Computed values

A sheet of molybdenum diselenide (MoSe₂) was studied in PBE, where its electron affinity (EA) equals 3.9 eV. orthorhombic NbW₂Mo in Cmm2 (-1% biaxial strain in the (010) plane) was studied in MS2, where its density of states N(E) averaged over approximately E_F ± 0.2 eV equals 0.401 states/eV per atom and its average Fermi velocity equals 7.570 10⁵ m/s. hexagonal ordered W₀.₅Mo₀.₅Se₂ in P6̄m2 (-1.2% biaxial strain in the (0001) plane) was studied in PBE+D3(BJ), where its total energy per atom referenced to zero strain equals 4.300 meV/atom and its average in-plane normal stress (+ tensile, − compressive) equals -2.851 GPa. TiF2Br2 in Cmmm was studied in PBE+D3(BJ) (remark: doubtful), where its CBM effective mass equals 1.49 m_e. Li2MnF6 in P42/mnm was studied in PBEsol, where its theoretical density equals 3.310 g/cm³, its mean nearest-neighbour (NN) spacing equals 1.857 Å, its lattice parameter a equals 4.570 Å, its c-axis length equals 8.781 Å and its ⟨d_NN⟩ (Mn site, 6-fold coordination) equals 1.816 Å. Experiment gives MgSiO3 (enstatite, Pbca) at ambient pressure a band gap of 8.8 eV (300 K, normal-incidence specular reflectance). MgSiO3 in Pmn21 (at 2 GPa) was studied in LDA, where its computed lowest direct bandgap equals 3.377 eV. Within HSE06@PBE, monoclinic ordered Ga₀.₂₅Al₀.₇₅P in Cm is found to have a computed band gap of 2.3 eV. tetragonal La₂ScAlO₆ in P4/mmm (at 1.5 GPa) was studied in r2SCAN, where its CBM effective mass equals 0.58 m_e. Within PW91, tetragonal CrMn₂GaN in P4/mmm (P4/mmm order with 33% unlike pairs) (remark: doubtful: it includes the strain energy of another functional's geometry) is found to have a heat of formation of -0.3 eV per atom. Within PBEsol, Sn2GeSi7 in Imm2 is found to have a cell volume per atom of 23 A^3/atom. Within PW91, SnGe2C in P-6m2 is found to have a shear modulus (VRH average) of 50.36 GPa, a Hill Young's modulus E_H of 123.2 GPa, an elastic constant C11 of 144.4 GPa, an elastic constant C12 of 45.86 GPa, an elastic constant C13 of 27.24 GPa and an elastic constant C33 of 176.9 GPa. In the lab, unstrained Ni2Si (Pnma) shows a volume of 10.87 Å³/atom (diffraction). Within PBEsol, orthorhombic dinickel silicide (Ni₂Si) in Pnma (+3% uniaxial strain along [100]) is found to have a cell volume per atom of 11 A^3/atom. In the lab, unstrained W0.5Mo0.5S2 (alloy, P63/mmc) shows a smallest direct gap of 1.85 eV (photoluminescence). Within PBE0@PBE, hexagonal ordered W₀.₅Mo₀.₅S₂ in P6̄m2 (-3% biaxial strain in the (0001) plane) is found to have a computed lowest direct bandgap of 3.255 eV. Within PBE, rhombohedral ordered InGa₀.₅Al₀.₅Se₃ in R3 (remark: doubtful) is found to have a density of states N(E) averaged over approximately E_F ± 0.2 eV of 0.014 states/eV per atom. trigonal BeZn₂S₂Se in P3m1 was studied in PBEsol, where its frequency of the lowest Γ-point optical mode (negative values denote imaginary frequencies) equals 57.16 cm-1, its average ε_∞ equals 6.178, its orientationally averaged refractive index in the long-wavelength limit equals 2.486 and its n_e − n_o equals 0.016. monoclinic YVF₇ in P2₁/m was studied in PBE+U, where its cell volume per atom equals 15 A^3/atom. hexagonal ordered Si₀.₅Ge₀.₅ in P6₃/mmc was studied in PET-OMAD-S (machine-learned potential), where its relative total energy (R3̄m phase taken as zero) equals 263.6 meV/atom. Within HSE06@PBE, monoclinic lead pyrophosphate (Pb₂P₂O₇) in P2₁/c (+4.5% biaxial strain in the (001) plane, other dimensions held) is found to have a computed band gap of 5.2 eV. Measurements on InSe (P-6m2) find a band gap of 1.31 eV (4 K, near-band-edge photoluminescence peak). epsilon-InSe in P-6m2 was studied in optB88-vdW, where its computed lowest direct bandgap equals 0.206 eV. trigonal RuIrCo in P3m1 (+2% uniaxial strain along [11-20], other dimensions held) was studied in PBEsol, where its density of states N(E) averaged over approximately E_F ± 0.4 eV equals 1.225 states/eV per atom, its maximum local spin moment equals 1.405 Bohr magnetons, its total energy per atom referenced to zero strain equals 9.435 meV/atom and its σ (uniaxial, tension positive) equals 11.22 GPa. beta-bismuth monoiodide (+0.5% uniaxial strain along [100]) was studied in LDA, where its hole effective mass (harmonic mean over directions) equals 0.722 m_e. hexagonal cobalt monosilicide (CoSi) in P6₃/mmc was studied in GFN1-xTB (tight binding), where its relative total energy (P213 phase taken as zero) equals 174.3 meV/atom. orthorhombic ordered PbS₀.₅Se₀.₂₅Te₀.₂₅ in Cmmm (+2% uniaxial strain along [010]) was studied in PBE, where its cell volume per atom equals 31 A^3/atom. hexagonal V₄InC₃ in P6₃/mmc was studied in PBEsol, where its cell volume per atom equals 11 A^3/atom.